compound & symmetry & case & method & result & lab value \\
\hline
DyIrSi & Pnma & - & r²SCAN & formation energy per atom -1.16 eV/atom & - \\
AuGeSe & Pbcn & - & r2SCAN+D4 & magnetic moment per atom 0.00 μB/atom & - \\
AgCdGaTe3 & Cm & (010) surface & band alignment (HSE06, as a correction to r2SCAN+rVV10) & lowest energy barrier for charge injection from rutile-phase TiO$_{2}$ with the HSE06 hybrid functional -3.23 eV; hole barrier Φ$_{h}$ from rutile TiO$_{2}$ at the HSE06 level -3.23 eV; HSE06 conduction band offset at the most stable surface relative to rutile TiO$_{2}$ 0.68 eV & - \\
ZnInAsSe & R3m & start: HSE06 & GW (G₀W₀@HSE06) & calculated E$_{g}$ 1.39 eV & - \\
β-MoO$_{3}$ & P2$_{1}$/c & - & r2SCAN+U & formation energy per atom -1.90 eV/atom & MoO3 (molybdite, Pnma): formation enthalpy -745.2 kJ/mol (298 K) \\
Sc$_{4}$Zr$_{3}$O$_{12}$ & P-1 & - & G₀W₀@r2SCAN & bandgap calculated with G0W0 6.43 eV & - \\
CdGeSbAs & Cc & - & derived from HSE06, and from the study of doping limits (r2SCAN+rVV10, against HSE06's band edges) & energy span from the hole-doping limit to the electron-doping limit 1.03 eV & - \\
NiFeV$_{4}$O$_{12}$ & P-1 & - & r²SCAN & mean atomic volume 11.1 Å3/atom & - \\
Tl5Nb2S4Br9 & Immm & - & HSE06 & calculated smallest valence-to-conduction band separation at the same k-point 2.62 eV & - \\
Mn$_{2}$VO$_{3}$(PO$_{4}$) & Cm & - & r2SCAN+U & mass density 3.81 g/cm3; formation energy with respect to competing phases -12 meV atom⁻¹ & - \\
Sr$_{2}$Zn$_{2}$As$_{3}$ & C2/m & - & r²SCAN & mean atomic volume 24.0 Å3/atom & volume 23.86 Å³/atom (173 K, diffraction) \\
CaSb2Te4 & R-3m & - & r²SCAN & mass density 5.53 g/cm3; formation energy with respect to competing phases 36 meV atom⁻¹; E$_{coh}$ 2.93 eV/atom & - \\
Mo2PtAs & C2/m & - & r²SCAN & formation energy per atom -0.08 eV/atom & - \\
Cd(OCN)$_{2}$ & P-3m1 & - & HSE06 & calculated smallest valence-to-conduction band separation at the same k-point 5.20 eV & - \\
perovskite SrIrO$_{3}$ & - & - & PBEsol & shear modulus 56 GPa; Young modulus 154 GPa & - \\
Ti$_{3}$Rh$_{2}$Cd$_{3}$ & P-62m & - & r²SCAN & mean atomic volume 17.2 Å3/atom & - \\
K$_{2}$NaFeO$_{3}$ & P-1 & - & r²SCAN & weighted surface energy γ̄ (Wulff shape) 0.50 J/m²; proportion of the equilibrium particle surface occupied by the dominant facet type 27 %; degree of flatness of the equilibrium particle shape 1.521; equilibrium crystal shape (ECS) elongation 1.12; nanoparticle formation energy (size 5 nm) -1.566 eV/atom & - \\
Pt2Sb3Te & P-3m1 & (0001) surface & r²SCAN & adsorption energy E$_{ads}$ of H at the r2SCAN level 0.27 eV; adsorption energy E$_{ads}$ of O at the r2SCAN level 1.46 eV; E$_{ads}$(H) − E$_{ads}$(O) (r2SCAN) -1.19 eV & - \\
Hf$_{2}$SiSe$_{2}$ & R-3m & - & r2SCAN+rVV10 & shear modulus 29 GPa; Young modulus 72 GPa & - \\
Fe$_{7}$Ni$_{2}$(01-13) surface & P-3m1 & - & r²SCAN & vacuum work function 4.84 eV & - \\
Y$_{6}$InSi$_{2}$ & Immm & neutral indium vacancy (V$_{\mathrm{In}}$), In-rich & r²SCAN & defect formation enthalpy ΔH$_{f}$ 2.33 eV & - \\
Sc31ZrAg32 & Im-3m & - & PBEsol & mass density 6.61 g/cm3; formation energy with respect to competing phases 8 meV atom⁻¹; total density of states (TDOS) at E$_{F}$ 0.83 per eV per atom & - \\
hexagonal Gd2O2S & P-3m1 & - & r2SCAN+rVV10 & magnetic moment per atom 0.00 μB/atom & - \\
CuBe & Pm-3m & - & r²SCAN & magnetic moment per atom 0.00 μB/atom & - \\